Q: What does DFT-PBEsol give for tetragonal Ga2SiSe (I-42d, tetragonal)?
A: The ΔEf is -0.2 eV atom⁻¹.

Task: estimate the HSEsol result for a monoclinic MgAg8Sn2(001) slab (C2/m, monoclinic) (d_slab = 12.7 Å).
Answer: N(E) within ~0.2 eV of EF 0.295 states/eV per atom

Task: estimate the DFT-PBEsol result for a trigonal Sc3Pt2(10-10) slab (P-3m1, trigonal) (d_slab = 7.9 Å).
Answer: surface energy per unit area 1.8 J/m2

Task: estimate the DFT-PBEsol result for Se replacing P in rhombohedral Ba8Pd3P (R-3m, rhombohedral) (1 of 4 replaced).
Answer: N(E) within ~0.4 eV of EF 0.794 states/eV per atom

Q: What does DFT-r2SCAN give for tetragonal aluminum arsenide (AlAs) (P4_2/mnm, tetragonal)?
A: The calculated largest energy gap near the Fermi level is 1.784 eV and the calculated HOMO-LUMO gap is 1.784 eV.
In the lab, AlAs (F-43m) shows a band gap of 2.16 eV.

Task: estimate the PET-OMat-S (machine-learned potential) result for Cu4Al3 (R3m) (remark: without LO-TO splitting).
Answer: highest Γ-point phonon frequency 357 1/cm

Q: What does WC give for Fe replacing Ga (site 1 of 2) in orthorhombic InGa2AlAs4 (Pmm2, orthorhombic) (1 of 8 replaced) (remark: doubtful: the moment doesn't fit the electron count, so bands are partly filled on this k-mesh)?
A: The calculated HOMO-LUMO gap is 0.000 eV.

Task: estimate the DFT-PBEsol result for a neutral vacancy on the Nb sublattice (site 3 of 5) in orthorhombic Nb12Al3Sn (Pmmm, orthorhombic) (32 atoms/cell).
Answer: N(E) within ~0.4 eV of EF 1.123 states/eV per atom

Task: estimate the WC result for a monoclinic CsK4H5(110) slab (C2/m, monoclinic) (d_slab = 11.5 Å) (remark: doubtful: it includes the strain energy of another functional's geometry).
Answer: surface energy per unit area 0.3 J/m2

Task: estimate the SevenNet-0+D3(BJ) (machine-learned potential) result for an orthorhombic MgHgS2(010) slab (Pmc2_1, orthorhombic) (d_slab = 21.0 Å).
Answer: surface energy per unit area 0.3 J/m2

Q: What does HSE06+D3(BJ) give for trigonal HfZrSe3Te (P-3m1, trigonal)?
A: The N(E) within ~0.4 eV of EF is 0.144 states/eV per atom.

Task: estimate the r2SCAN+D3(BJ)-ATM result for Zr2O (P42/mnm).
Answer: calculated electronic band gap 0.0 eV

Task: estimate the HSE12s result for a monoclinic Ca5MnP4(010) slab (Cm, monoclinic) (d_slab = 8.1 Å) (remark: not the ground state).
Answer: conduction band minimum below the vacuum level 2.8 eV

Q: What does PET-OMat-S (machine-learned potential) give for a neutral Pd antisite on the Pt site (site 3 of 5) in tetragonal WPt14Pd (P4/mmm, tetragonal) (pure-element reservoirs, 32-atom supercell)?
A: The ΔEf is 0.0 eV.

Q: What does DFT-r2SCAN give for As substituting for O (next to 1 Ti) in Ruddlesden-Popper Sr2TiO4 (I4/mmm) (1 in 20)?
A: The net μ_spin per cell is 1 Bohr magnetons and the largest local spin magnetic moment μ_spin is 0.450 Bohr magnetons.

Task: estimate the DFT-PBEsol result for ScAsTe (P4/nmm) (remark: without LO-TO splitting).
Answer: highest Γ-point phonon frequency 232 1/cm

Task: estimate the DFT-r2SCAN result for the (100) surface of Cu2Ge3O8 (C2/m) (14.4 Å film) (remark: not the ground state).
Answer: calculated electronic band gap 0.2 eV

Q: What does mBEEF give for a neutral Te vacancy in AuAsTe (Pca21) (24-atom cell, from the pure elements) (remark: doubtful: it includes the strain energy of another functional's geometry)?
A: The ΔEf is 2.1 eV.

Task: estimate the GAM result for HfNbTi2C4 (Cm).
Answer: N(E) within ~0.2 eV of EF 0.254 states/eV per atom

Task: estimate the DFT-r2SCAN result for orthorhombic Ba2AuAg3Sn4 (C222, orthorhombic).
Answer: N(E) within ~0.4 eV of EF 0.446 states/eV per atom

Task: estimate the DFT-PBEsol result for cubic CaPtSi (P2_13, cubic).
Answer: N(E) within ~0.4 eV of EF 0.286 states/eV per atom, Voigt–Reuss–Hill shear modulus 18.07 GPa, E_Hill 50.79 GPa, elastic constant C11 100.4 GPa, elastic constant C12 84.63 GPa and elastic constant C44 31.11 GPa

Q: What does DD-RSH-CAM give for Se substituting for S (site 2 of 2) in Sc3InS6 (R3) (1 in 24)?
A: The calculated largest energy gap near the Fermi level is 2.716 eV and the calculated HOMO-LUMO gap is 2.716 eV.

Task: estimate the r2SCAN+rVV10 result for Te replacing Ga in gallium antimonide (GaSb) (1 of 16 replaced) (remark: doubtful).
Answer: substitution energy E_sub 2.6 eV

Task: estimate the r2SCAN-L result for As replacing Bi in monoclinic AuInBi (C2/m, monoclinic) (1 of 8 replaced) (remark: doubtful: it includes the strain energy of another functional's geometry).
Answer: substitution energy E_sub 0.5 eV

Q: What does BEEF-vdW give for a neutral Ge antisite on the Ni site (site 2 of 4) in monoclinic Ti5Ni5Ge6 (Pm, monoclinic) (pure-element reservoirs, 32-atom supercell) (remark: doubtful: it includes the strain energy of another functional's geometry)?
A: The ΔEf is 0.7 eV.

Task: estimate the r2SCAN+rVV10 result for Cr substituting for Ti in ZrTiMoCu (F-43m) (1 in 8) (remark: doubtful).
Answer: substitution energy E_sub 1.2 eV

Task: estimate the DFT-PBEsol result for a neutral Br vacancy (site 3 of 3) in K2Li3Br5 (C2/m) (30-atom cell) (remark: doubtful: the cell's symmetry or starting geometry may have kept it from a lower structure).
Answer: mean outward displacement of first-shell atoms from the defect site 0.315 Å and largest displacement of a host atom 0.719 Å

Q: What does PET-OMAD-S (machine-learned potential) give for Zn replacing In (16-fold site) in rhombohedral Cu7In6 (R-3m, rhombohedral) (1 of 24 replaced)?
A: The substitution energy E_sub is -0.3 eV.

Q: What does DFT-HSE06 give for Si replacing C (5-fold site) in orthorhombic CsNaC2 (Pbcm, orthorhombic) (1 of 16 replaced) (remark: doubtful: it includes the strain energy of another functional's geometry)?
A: The substitution energy E_sub is 1.4 eV.

Task: estimate the r2SCAN+rVV10 result for a neutral vacancy on the As sublattice (site 2 of 6) in trigonal In2GaAl3As6 (P3m1, trigonal) (pure-element reservoirs, 36-atom supercell) (remark: doubtful: it includes the strain energy of another functional's geometry).
Answer: ΔEf 2.6 eV

Q: What does r2SCAN+D3(BJ) give for S replacing Se (site 8 of 8) in monoclinic In5Ga3Se8 (Pm, monoclinic) (6.25% S doping)?
A: The ⟨dNN⟩ (dopant site, 3-fold coordination) is 2.520 Å.

Task: estimate the rVV10 result for a sheet of Zr3TiTe8 (R-3m) (3 layers).
Answer: E_vac − EF 5.1 eV